Q: What does r2SCAN+rVV10 give for In<sub>5</sub>ScCd<sub>2</sub>O<sub>10</sub>F<sub>2</sub> (space group I2<sub>1</sub>2<sub>1</sub>2<sub>1</sub>, #24)?
A: The shear modulus of elasticity is 53 GPa and the elastic modulus (E) is 142 GPa.

Task: estimate the PBEsol result for ScYSi (space group I4/mmm, #139).
Answer: atomic volume 22.1 Å³ per atom

Task: estimate the r2SCAN+rVV10 result for BiCa<sub>2</sub>Br (space group I4<sub>1</sub>/amd, #141).
Answer: calculated band gap 1.27 eV

Task: estimate the r2SCAN result for beryllium aluminum oxide (BeAl<sub>2</sub>O<sub>4</sub>) (space group Fd-3m, #227).
Answer: STH binding energy 0.65 eV and position of the hole polaron level relative to the valence band edge 2.12 eV

Task: estimate the r2SCAN result for LiZr3Al2N (space group Fd-3m).
Answer: bulk elastic modulus 121 GPa

Task: estimate the r2SCAN result for ilmenite cadmium metastannate (space group R-3, #148).
Answer: ΔE<sub>f</sub> -1.64 eV atom⁻¹

Q: What does the study of adsorption in HSE06 (starting from r2SCAN's structures) give for the Zr<sub>3</sub>KO<sub>2</sub>N<sub>2</sub> (0001) surface (space group R-3m, #166)?
A: The CO adsorption energy (HSE06) is -0.14 eV.

Q: What does r2SCAN+rVV10 give for Au<sub>2</sub>SiS<sub>3</sub> (space group C222, #21)?
A: The ΔE<sub>f</sub> is -0.33 eV atom⁻¹.

Q: What does r2SCAN give for the Sc<sub>4</sub>La<sub>4</sub>PS<sub>10</sub>Cl (10-1) surface (space group P1, #1)?
A: The surface energy σ is 0.66 J m-2.

When FeO (Fm-3m) is measured, the formation enthalpy is -272 kJ/mol (powder, tabulated thermochemical value).
Task: estimate the HSE06 result for FeO (space group C2/c).
Answer: ΔE<sub>f</sub> -1.52 eV atom⁻¹

Task: estimate the r2SCAN+U result for WTi<sub>25</sub>O<sub>53</sub> (space group C2, #5).
Answer: atomic volume 11.3 Å³ per atom

Task: estimate the r2SCAN result for the Ta<sub>3</sub>K<sub>2</sub>S<sub>6</sub> (0001) surface (space group P6<sub>3</sub>/mcm, #193).
Answer: surface energy σ 0.39 J m-2

Q: What does r2SCAN+rVV10 give for the (01-12) surface of Cs2Au (space group P-3m1)?
A: The electron work function is 1.87 eV.

Task: estimate the r2SCAN result for Al<sub>14</sub>Si<sub>3</sub>N<sub>18</sub> (space group P3m1, #156).
Answer: bulk elastic modulus 198 GPa

Task: estimate the r2SCAN result for Y7Co6Al5 (space group C2/m).
Answer: bulk elastic modulus 83 GPa

Q: What does r2SCAN+U give for Mn<sub>8</sub>Sb<sub>16</sub>O<sub>33</sub> (space group P1, #1)?
A: The D<sub>calc</sub> is 5.32 g cm⁻³ and the energy above the lowest-energy combination of other phases is 29 meV atom⁻¹.

Q: What does r2SCAN give for Ir<sub>2</sub>Bi<sub>5</sub>O<sub>12</sub> (space group C2/m, #12)?
A: The bulk elastic modulus is 120 GPa.

Task: estimate the r2SCAN result for InNaGe<sub>2</sub>N<sub>4</sub> (space group Pc, #7).
Answer: atomic volume 12.9 Å³ per atom

As measured, MgF2 (P42/mnm) has a volume of 10.87 Å³/atom (diffraction).
Q: What does r2SCAN give for alpha-PbO2-type magnesium difluoride?
A: The atomic volume is 10.7 Å³ per atom.

Q: What does r2SCAN give for Ir<sub>9</sub>Rh<sub>14</sub>Tb<sub>8</sub>Ba<sub>4</sub> (space group P2/m, #10)?
A: The bulk elastic modulus is 136 GPa.

Task: estimate the PBEsol result for the ordered TiTa<sub>0.5</sub>Nb<sub>0.5</sub>C<sub>2</sub> (100) surface (space group I-4m2, #119).
Answer: electron work function 3.76 eV

Task: estimate the r2SCAN+rVV10 result for Rb4Sc3O6 (space group P-3m1).
Answer: D<sub>calc</sub> 4.37 g cm⁻³, energy above the lowest-energy combination of other phases 94 meV atom⁻¹, cohesive energy 5.23 eV atom⁻¹ and N(E<sub>F</sub>) 0.17 per eV per atom

Task: estimate the r2SCAN+rVV10 result for Ba9Ga8C48 (space group P-6m2).
Answer: mean surface energy of the equilibrium morphology 0.71 J m-2, fractional area of the dominant set of symmetry-equivalent faces on the Wulff polyhedron 75 %, flatness of the equilibrium crystal shape 6.61, crystal elongation from the Wulff construction 1, particle sphericity from the Wulff construction 0.56 and ΔE<sub>f</sub> (5 nm particle) -0.043 eV atom⁻¹

Measurements on HfV2O7 (Pa-3) find a Young's modulus of 73 GPa (film, nanoindentation).
Q: What does r2SCAN+U give for HfV2O7 (space group Pmmn)?
A: The shear modulus of elasticity is 20 GPa and the elastic modulus (E) is 55 GPa.